Simulation summary

PBE+D3(BJ) run on WMoS2Se2 (Pm), under uniaxial strain of +1.5% in the [100] direction finished: cell volume per atom = 18.7 Å3/atom
RPBE run on D022 hafnium trialuminide (I4/mmm) finished: cell volume per atom = 17.7 Å3/atom
r2SCAN meta-GGA run on InScN2 (P3m1) finished: cell volume per atom = 14.9 Å3/atom
RPBE run on GaAlSb2 (P3m1) finished: cell volume per atom = 31.2 Å3/atom
MACE-MPA-0 (machine-learned potential) run on eta-Cu2In (P63/mmc) finished: cell volume per atom = 15.5 Å3/atom
DFT (PBE) run on GeSc2Te4 (Cmme) finished: cell volume per atom = 29.2 Å3/atom
PET-MAD-S 1.6 (machine-learned potential) run on In2AlN2Sb (I-4m2) finished: cell volume per atom = 18.3 Å3/atom
GFN1-xTB (tight binding) run on germanium-II finished: cell volume per atom = 19.2 Å3/atom [experimental value: Ge (Fd-3m): volume = 22.63 Å³/atom (298 K, diffraction)]
r2SCAN meta-GGA run on Co3Pt2Si10 (C2/m) finished: cell volume per atom = 13.8 Å3/atom
r2SCAN meta-GGA run on In3As2Sb (I-4m2) finished: cell volume per atom = 30.7 Å3/atom
AM05 run on rutile tin dioxide (P4_2/mnm), -2% isotropic strain within the (110) plane finished: cell volume per atom = 11.9 Å3/atom [experimental value: unstrained SnO2 (P42/mnm): volume = 11.91 Å³/atom (diffraction)]
TPSS run on zincblende aluminum phosphide finished: cell volume per atom = 20.7 Å3/atom
PET-OMat-S (machine-learned potential) run on Al2PAs (R3m), -3% isotropic strain within the (0001) plane finished: cell volume per atom = 21.2 Å3/atom
DFT (PBE) run on Ag2As2SnS6 (P-3) finished: cell volume per atom = 24.5 Å3/atom
PET-OMat-S+D3(BJ) (machine-learned potential) run on In3Ga4AlSe8 (P3m1) finished: cell volume per atom = 26.2 Å3/atom
DFT (PBE) run on HfTaNbC3 (P-3m1), P-3m1 order with 0% unlike pairs finished: cell volume per atom = 11.7 Å3/atom